DFT results

Formula & Symmetry & Case & Method & Calculated electronic band gap [eV] & lab value \\
\hline
TlGaTe2 & I4/mcm & (100) surface, 4.2 Å film & r2SCAN & 1.1 & bulk TlGaTe2 (I4/mcm): band gap 0.84 eV (thermal gap from electrical transport) \\